Calculated properties

Ca2MnSnSe4 [P2/m], neutral Sn-on-Se antisite defect (Sn_Se) (next to 3 Ca, 1 Mn and 2 Sn), 32 atoms per supercell by r²SCAN+rVV10 => largest spin moment on one atom 4.620 μB
GeCu2O4 [C2/c] by AM05 => largest spin moment on one atom 0.035 μB; vs observed: GeCu2O4 (I41/amd): ordered moment = 0.89 μB (for Cu, 2 K, neutron powder diffraction)
Mn2SnF6 [P-31m] by HSE => largest spin moment on one atom 4.471 μB
FrYO2 [P63/mmc], N substituting for O, 1 in 16 by r²SCAN (remark: doubtful) => largest spin moment on one atom 0.776 μB
(100) BaVAs2O8 surface [C2/m], 8.2 Å slab by r²SCAN => largest spin moment on one atom 0.235 μB
(110) MnFe5Ni4 surface [P4mm], 3.4 Å slab by HSE => largest spin moment on one atom 4.214 μB
VIn15Se16 [P3m1] by r²SCAN+D3(BJ) => largest spin moment on one atom 1.966 μB
La4MnOS6 [P6_3mc] by r²SCAN+rVV10 (remark: not the ground state) => largest spin moment on one atom 4.393 μB
(110) Rb2IrO2F4 surface [C2/m], 15.5 Å slab by r²SCAN => largest spin moment on one atom 0.362 μB
LiDySe2 [R-3m] by HSE12 => largest spin moment on one atom 4.899 μB
Rb3IrO4 [I4/mmm] by r²SCAN => largest spin moment on one atom 0.784 μB
AgP2VS6, 2D form by TASK (remark: not the ground state) => largest spin moment on one atom 2.118 μB
Fr2MoOCl5 [I4mm] by PBEsol+SOC => largest spin moment on one atom 0.804 μB, largest orbital moment on one atom, in size 0.025 μB
(110) TiVO4 surface [Pmma], 7.9 Å slab by HISS => largest spin moment on one atom 1.491 μB
Mo4GaSe8 [I-4m2] by GGA-PBEsol (remark: doubtful: the smearing may have much effect on the result) => largest spin moment on one atom 0.153 μB
MnO2 [Fd-3m], (001) surface, 4.0 Å film by PBEsol+SOC (remark: not the ground state) => largest spin moment on one atom 2.706 μB, largest orbital moment on one atom, in size 0.017 μB